DFT results

In the lab, Fe (Im-3m) shows a Debye temperature of 457 K (single crystal, calorimetric, heat capacity Debye fit). When bcc Fe (Im-3m) is calculated with rev-vdW-DF2, the θ_D from elastic constants is 500.4 K.
When Cd7Ge (P4/mmm) is calculated with DFT-PBE, the theoretical E_g is 0.00 eV.
When Li4Mn3O8 (R-3m) is calculated with PBE+U, the ΔH_f is -2.10 eV/atom.
In the lab, unstrained BP (zincblende, F-43m) shows a band gap of 2.1 eV (300 K). When BP (F-43m) (on the lattice of BAs) is calculated with AM05, the theoretical E_g is 1.39 eV.
We ran HSE06@PBE on SiH (P-3m1) (ε_biax = -2% in the (0001) plane) and found that its theoretical E_g is 2.66 eV.
When MoN (P63/mmc) (uniaxial strain ε = +1.6% along [0001]) is calculated with DFT-r2SCAN, the average strain perpendicular to the loading direction is -0.398 %.
As measured, WRh3 (P63/mmc) has a volume of 14.00 Å³/atom (diffraction). When WRh3 (P63/mmc) is calculated with DFT-PBEsol, the mean atomic volume is 13.9 Å³/atom.
As measured, InP (F-43m) has a Poisson's ratio of 0.36, a microindentation hardness of 4.3 GPa (300 K), a longitudinal speed of sound of 5.16 km/s and a Debye temperature of 322 K (referred to 0 K). As measured, InP (zincblende, F-43m) has a transverse speed of sound of 3.1 km/s (300 K). We ran PET-MAD-S 1.6 (machine-learned potential) on wurtzite InP and found that its C44 is 24.47 GPa, its isotropic Poisson ratio (VRH) is 0.302, its empirically predicted hardness H_V is 4.495 GPa, its longitudinal sound speed in the polycrystalline material is 4.721 km s⁻¹, its speed of sound (shear waves, polycrystal) is 2.515 km s⁻¹ and its θ_D from elastic constants is 283.4 K.